DFT results

Crystal  Symmetry  Case  Method  Remark  Computed band gap [eV]  experiment
Ti5WMn4  P4/mmm  P = 16 GPa  DFT (LDA)  -  0.00  -
Mg2AgAlTe4  I-42m  (100) in-plane biaxial strain of -1.5%, no out-of-plane cell relaxation  BEEF-vdW  -  1.81  -
InGa4Al2Sb7  R3m  -  PBEsol+D3(BJ)  -  0.00  -
K2TeI6  R-3  -  TASK  -  2.33  K2TeI6 (P21/c): optical gap 1.38 eV (optical)
Mg2SOCl2  C2  -  r²SCAN+D3(BJ)  -  1.88  -
stannite Cu2HgGeS4  I-42m  -3% biaxial strain parallel to (110)  DFT (LDA)  doubtful: the gap is so narrow that the bands may be crossed or inverted  0.04  unstrained Cu2HgGeS4 (high-temperature orthorhombic, Pmn21): band gap 1.6 eV
Ta2Co3Al  P4/mmm  -  TM  -  0.00  -
c-TiS2  -  -  GFN1-xTB (tight binding)  -  0.28  TiS2 (1T, P-3m1): band gap 0.17 eV
β-InSe  -  -2% strain applied along the [0001] axis  DD-r²SCANH  -  1.37  unstrained InSe (P63/mmc): band gap 1.27 eV (300 K, optical absorption)
Li2MgSiS4  I-4  +2% biaxial strain in the (001) plane  hybrid DFT (HSE06)  -  4.48  -
MoO3  Cmcm  -0.8% biaxial strain parallel to (100)  r²SCAN+rVV10  -  0.34  unstrained MoO3 (Pnma): optical gap 3.05 eV (direct edge, optical spectra)
TiIrCuAl5  P3m1  -  MS2  -  0.00  -
NiTiO3  R32  R32 order with 75% unlike pairs  DFT (PBEsol)  -  0.45  -
FeRh2Ga3  P4/mmm  -  DFT (LDA)  -  0.00  -
Pb2NbIrO6  P4/mmm  ordered, space group P4/mmm, 33% unlike pairs  DFT (r2SCAN)  -  0.00  -
Ag2SnSe3  Cmc21  (001) in-plane biaxial strain of -4.5%, no out-of-plane cell relaxation  hybrid DFT (HSE06)  -  0.80  unstrained Ag2SnSe3 (phase not stated): band gap 0.81 eV (293 K, photoelectric measurements)